With PBEsol+DMFT, we obtain for CoPt5Zn4 (No. 123) ((001) plane strained biaxially by +1%) a largest lasting moment of a d shell in the paramagnet of 1.877 μB and a largest instantaneous moment of a d shell of 2.006 μB. Calculations on Ti4MnAu3 (No. 123) (with the lattice vectors of Ti4MnCu3) with PBEsol yield a density of states within about 0.2 eV of the Fermi level of 1.053 states/eV per atom, a spin polarisation near the Fermi level of 0.18 % and a largest spin moment on one atom of 0.057 μB. Calculations on Li3NpS4 (No. 69) with PBEsol yield a transverse speed of sound in a polycrystal of 2.488 km/s and an elastic Debye temperature of 315.3 K. With HSE06, we obtain for CeY3Rh4P4 (No. 5) ((001) plane strained biaxially by +1%) (remark: doubtful: the average over energy may be far from the value at the Fermi level itself, and can even change the other way) a density of states within about 0.4 eV of the Fermi level of 0.431 states/eV per atom. As measured, Sr2Cr3As2O2 (I4/mmm) has a = 4.008, c = 18.821 Å (298 K, synchrotron powder X-ray diffraction). With PBEsol, we obtain for Sr2Cr3As2O2 (No. 139) (spin polarization neglected) a lattice constant a of 3.780 Å, a density of 6.122 g/cm³ and a mean distance to the nearest neighbour of 2.281 Å. With r2SCAN, we obtain for YVOSe2 (C2/m) (spins ferromagnetic) a calculated band gap of 0.00 eV. With PBEsol, we obtain for GeC2As4 (No. 224) a density of states within about 0.4 eV of the Fermi level of 0.842 states/eV per atom. With rev-vdW-DF2, we obtain for NbSn4S8Se2 (P3m1) a volume of 22.8 Å³/atom.